Computed values

Within r2SCAN, the (100) surface of Cu2HgSnSeS3 (Cm) is found to have a specific surface energy of 0.4 J m⁻². monoclinic Mn₆N (C2/m, #12) was studied in r2SCAN, where its G-modulus equals 69 GPa and its modulus of elasticity in tension equals 162 GPa. Within r2SCAN, LaNiAu2 (Cmcm) is found to have a G-modulus of 36 GPa and a modulus of elasticity in tension of 97 GPa. ErIrP (Pnma) was studied in r2SCAN, where its K_0 equals 178 GPa. Within r2SCAN, monoclinic FeAsSe (P2₁/c, #14) is found to have a net spin moment of 0.0 μ_B/atom. Within r²SCAN+rVV10, the (112) surface of tetragonal Cu₄HfTe₄ (I4̄2m, #121) is found to have a specific surface energy of 0.6 J m⁻². Within r²SCAN, against HSE06's band edges, Ni on Si's site in Mg2Si2As3P (C2) is found to have a depth of the donor charge transition level from the CBM of 1.48 eV, an acceptor ionization energy ΔE_A from the valence band edge of 0.70 eV, a deepest defect transition level, from the nearer of the VBM and CBM of 0.70 eV, a photon energy ħω_max at the maximum of the defect emission band of 0.96 eV and a classical barrier for nonradiative carrier capture of 1.36 eV. Within r2SCAN, Y2Cu2Pb (Cmmm) is found to have a G-modulus of 32 GPa and a modulus of elasticity in tension of 83 GPa. The (150) surface of orthorhombic PrSnGe (Cmcm, #63) was studied in r²SCAN+rVV10, where its WF equals 3.8 eV. Within the study of doping limits (r²SCAN+rVV10, against HSE06's band edges), cubic Sc₂GeSe₄ (Fd3̄m, #227) is found to have an n-type pinning energy below the CBM of 1.10 eV, a lowest Fermi level attainable by p-type doping, referenced to the VBM of -0.35 eV and a larger of the n-type and p-type doping limits of 1.10 eV. Within r2SCAN, the (100) surface of full-Heusler Ru₂TiSi is found to have a specific surface energy of 3.1 J m⁻². Within r2SCAN, the (010) surface of orthorhombic Ti₃ZnN (Cmcm, #63) is found to have a molecular H₂O adsorption energy (DFT, r2SCAN) of -1.00 eV. Within r2SCAN, the (001) surface of monoclinic Tl₃BSe₃ (P2₁/m, #11) is found to have a specific surface energy of 0.1 J m⁻². tetragonal Ag₄Zn₇In₄SnTe₁₆ (I4̄, #82) was studied in HSEsol, where its atomic volume equals 31 Å3/atom. Hf15Ti16CoAl16 (P-3m1) was studied in r2SCAN, where its K_0 equals 114 GPa. monoclinic Ag₂MgSnSeS₃ (Cm, #8) was studied in HSE06, where its hole Fermi surface complexity factor (HSE06) equals 2.1, its smallest eigenvalue of the HSE06 hole effective mass tensor equals 0.37 m_e, its m_h* in the heaviest direction (HSE06) equals 9.90 m_e, its smallest HSE06-calculated vertical energy distance from the hole band to the next band near the VB edge equals 0.05 eV, its assured valence-band Fermi surface complexity factor N_v*K* from HSE06 equals 2.1 and its assured m*_DOS,h (HSE06) equals 1.37 m_e. Within r2SCAN, the (010) surface of orthorhombic Na₃La₂(BO₃)₃ (Amm2, #38) is found to have a specific surface energy of 0.9 J m⁻². Within r2SCAN, monoclinic Sm₂NiMnO₆ (P2₁/c, #14) (remark: 4f moments left out) is found to have a maximum magnetic moment on an individual atom of 2.62 μ_B, a saturation magnetic polarisation J_s of 0.52 T and an energy gain of the FM state over the most stable alternative spin configuration of 5 meV per magnetic atom. Experimentally, it has a saturation moment per atom of 0.521 μB (polycrystal, 5 K, magnetization up to 5 T). trigonal Y₃AsS₂ (P3̄m1, #164) was studied in r2SCAN, where its calculated bandgap energy equals 0.0 eV. Within r2SCAN, cubic LuScRh₂ (Fm3̄m, #225) is found to have a mass density of 10.07 g/cm^3, an energy relative to the most stable decomposition products of 15 meV atom⁻¹, a cohesive energy of 5.84 eV per atom and a DOS at E_F of 0.30 per eV per atom. Within r2SCAN, cubic ordered Mg₀.₇₅Zn₀.₂₅S (Pm3̄m, #221) is found to have a mass density of 3.20 g/cm^3, an energy relative to the most stable decomposition products of 86 meV atom⁻¹ and a cohesive energy of 3.72 eV per atom. Within r²SCAN+rVV10, tetragonal Ce₄SnSb₂ (I4̄2d, #122) is found to have a net spin moment of 0.9 μ_B/atom. The (112̄0) surface of rhombohedral CoNiSi₄ (R3̄m, #166) (non-spin-polarized) was studied in PBEsol, where its WF equals 5.0 eV. Within LDA, the (111) surface of antiperovskite Ni₃CdN (non-spin-polarized) is found to have a WF of 5.3 eV.